At the optB88-vdW level, IrO2 (P42/mnm) (remark: without LO-TO splitting) shows a highest zone-center phonon of 737 cm-1. In experiments on IrO2 (P42/mnm), the highest zone-centre phonon is 752 cm⁻¹ (rutile, Raman scattering).
At the PET-MAD-S 1.6 (machine-learned potential) level, SnSi5Ge6 (C2, #5) (+1% biaxial strain in the (010) plane) (remark: without LO-TO splitting) shows a highest zone-center phonon of 396 cm-1.
At the rigid-ion Morse (force field) level, rock-salt ZnO (Fm-3m) (+0.5% biaxial strain in the (001) plane) (remark: without LO-TO splitting) shows a highest zone-center phonon of 347 cm-1. As measured, ZnO (P63mc) has a highest zone-centre phonon of 552 cm⁻¹ (the silent B1 mode, at 10 K, by inelastic neutron scattering, on a single crystal).
At the MACE-MPA-0 (machine-learned potential) level, MnPtAgSn (F-43m, #216) (remark: without LO-TO splitting) shows a highest zone-center phonon of 152 cm-1.
According to r²SCAN+D3(BJ)-ATM, Li3LaBi2 (P-3m1, #164) (remark: without LO-TO splitting) has a highest zone-center phonon of 357 cm-1.
At the MACE-MPA-0 (machine-learned potential) level, Co3Cu2 (Immm, #71) (remark: without LO-TO splitting) shows a highest zone-center phonon of 241 cm-1.
At the MACE-MPA-0+D3(BJ) (machine-learned potential) level, AgAuS (Cmcm, #63) (remark: without LO-TO splitting) shows a highest zone-center phonon of 284 cm-1.
At the PET-OMAD-S (machine-learned potential) level, KO3Br (R3m) (remark: without LO-TO splitting) shows a highest zone-center phonon of 766 cm-1.